{"formula": "monoclinic HfSn(PO₄)₂", "sg": "C2/c, monoclinic", "xc": "DFT-r2SCAN", "volume per atom [A^3/atom]": 15.2}
{"formula": "tetragonal Ba₂Bi", "sg": "I4/mmm, tetragonal", "xc": "DFT-PBE", "volume per atom [A^3/atom]": 45.9}
{"formula": "rhombohedral Cd₂SbCl₇", "sg": "R3̄m, rhombohedral", "xc": "r2SCAN+rVV10", "volume per atom [A^3/atom]": 35.0}
{"formula": "Pr2OSe2", "sg": "P21/c", "xc": "DFT-HSE06", "volume per atom [A^3/atom]": 23.9, "experiment": "volume 23.31 Å³/atom (diffraction)"}
{"formula": "omeiite (OsAs2)", "sg": "Pnnm", "xc": "r2SCAN+rVV10", "volume per atom [A^3/atom]": 16.9, "experiment": "volume 16.66 Å³/atom (298 K, diffraction)"}
{"formula": "rhombohedral ZrTa₃C₄", "sg": "R3̄m, rhombohedral", "xc": "DFT-r2SCAN", "volume per atom [A^3/atom]": 11.5}
{"formula": "rhombohedral CeNi₃", "sg": "R3̄m, rhombohedral", "xc": "DFT-r2SCAN", "volume per atom [A^3/atom]": 14.2, "experiment": "CeNi3 (P63/mmc): volume 14.67 Å³/atom (diffraction)"}
{"formula": "B20 RhGe", "sg": "P213", "xc": "DFT-r2SCAN", "volume per atom [A^3/atom]": 14.8, "experiment": "RhGe (Pnma): volume 15.01 Å³/atom (diffraction)"}